DFT results

Calculations on Nb3MoN2 (P3m1) with r²SCAN yield a bulk modulus of 250 GPa.
Calculations on Mg2Cd2ZnSe5 (R3m) with GGA-PBEsol (remark: doubtful: the gap is so narrow that the bands may be crossed or inverted) yield a theoretical smallest direct gap of 0.489 eV.
Calculations on ZnS (P63mc) (+0.75% uniaxial strain along [1-100]) with Stillinger-Weber (force field) yield an energy relative to the unstrained cell of 0.207 meV/atom and a uniaxial stress, positive in tension of 0.446 GPa.
Calculations on InAl5As3P3 (P3m1) with r²SCAN yield a transverse speed of sound in a polycrystal of 3.573 km/s and an elastic Debye temperature of 419.1 K.
With MACE-MPA-0 (machine-learned potential), we obtain for DyCsSe2 (R-3m) a volume of 33.2 Å³ per atom.
With PET-OMat-S (machine-learned potential), we obtain for MnFe2Cd (P4/mmm) a shear modulus (Hill average) of 38.41 GPa, a Young's modulus (Hill average) of 101.3 GPa, an elastic constant C11 of 119.3 GPa, an elastic constant C12 of 99.11 GPa, an elastic constant C13 of 69.18 GPa and an elastic constant C33 of 126.4 GPa.
Calculations on LiSr2AgP2 (P-6m2) with r²SCAN yield a volume of 22.9 Å³ per atom.
With r²SCAN+rVV10, we obtain for IrCo2 (P-3m1) (+2.4% biaxial strain in the (0001) plane) a net magnetic moment of 0.00 μB per atom.
Calculations on Pb2Mg6Se4Te3S (Fmm2) (-2% biaxial strain in the (001) plane) with r²SCAN yield an energy relative to the unstrained cell of 2.752 meV/atom and a mean in-plane stress, positive in tension of -0.713 GPa.
With AM05, we obtain for VTi2Si2C5 (P3m1) (+1.5% biaxial strain in the (11-20) plane) a net magnetic moment of 0.03 μB per atom.
Calculations on SiBr3 (R-3) with vdW-DF2 yield an elastic constant C13 of 4.33 GPa, an elastic constant C33 of 23.24 GPa, an elastic constant C44 of 2.63 GPa and a Poisson's ratio (Hill average) of 0.301.
With HSE, we obtain for Hf5IrGa2 (I4/mmm) (remark: without LO-TO splitting) a highest zone-center phonon frequency of 204 cm⁻¹.
With HSE06+BSE, we obtain for NaAlSiO4 (I-4) (I-4 order with 33% unlike pairs) a binding energy of the lowest direct exciton of 0.921 eV and a refractive index at 589 nm with excitons of 1.598. Experiment gives NaAlSiO4 (nephelite, P63) a refractive index of 1.537 (at 589 nm, single value).
Calculations on Hf5Co4Ge (P4/mmm) with PET-OMat-S (machine-learned potential) (remark: without LO-TO splitting) yield a highest zone-center phonon frequency of 183 cm⁻¹.
Calculations on PbSe (I-43m) with GGA-PBEsol yield a volume of 53.5 Å³ per atom. As measured, PbSe (Fm-3m) has a volume of 28.71 Å³/atom (diffraction).
With GGA-PBEsol, we obtain for Fe4Ni2AlGa (P-4m2) a density of states within about 0.2 eV of the Fermi level of 0.598 states/eV per atom, a spin polarisation near the Fermi level of -18.39 % and a largest spin moment on one atom of 2.590 μB.
Calculations on In2BSbAs2 (Imm2) (-1% uniaxial strain along [100]) with mBEEF yield a density of states within about 0.2 eV of the Fermi level of 0.105 states/eV per atom.
Calculations on BaSrZrTaO6 (P4/nmm) (+1.5% shear strain between [001] and [110]) with GGA-PBEsol yield a density of states within about 0.4 eV of the Fermi level of 0.189 states/eV per atom, an energy relative to the unstrained cell of 0.651 meV/atom and a shear stress of 0.990 GPa.
With GGA-PBEsol, we obtain for Mo6PtNi2 (P-3m1) a density of states within about 0.2 eV of the Fermi level of 1.071 states/eV per atom.
Calculations on NaAlSe2 (I-42d) (-0.8% uniaxial strain along [110]) with SCAN+rVV10 yield a theoretical smallest direct gap of 3.281 eV.
Calculations on Sr4Ag6AlGa (Fmm2) with HSE yield a formation energy of -0.26 eV per atom.
Calculations on AlSnO3 (P-31m) with SevenNet-0 (machine-learned potential) yield a shear modulus (Hill average) of 28.82 GPa, a Young's modulus (Hill average) of 78.77 GPa, an elastic constant C11 of 215.5 GPa, an elastic constant C12 of 85.74 GPa, an elastic constant C13 of 43.85 GPa and an elastic constant C33 of 140.4 GPa.
With HSE, we obtain for Cd5HgSTe5 (Pmm2) a density of 5.916 g/cm³, a mean distance to the nearest neighbour of 2.777 Å, a lattice constant a of 4.570 Å, a lattice constant b of 4.570 Å, a lattice constant c of 19.25 Å and a mean distance from the Hg site to its 4 nearest neighbours of 2.831 Å.
With PBEsol+DMFT, we obtain for Sn2TiTe2Se4 (C2/m) (-3% biaxial strain in the (001) plane) a largest lasting moment of a d shell in the paramagnet of 0.079 μB, a largest instantaneous moment of a d shell of 1.453 μB and a mass enhancement of the quasiparticles of 1.045.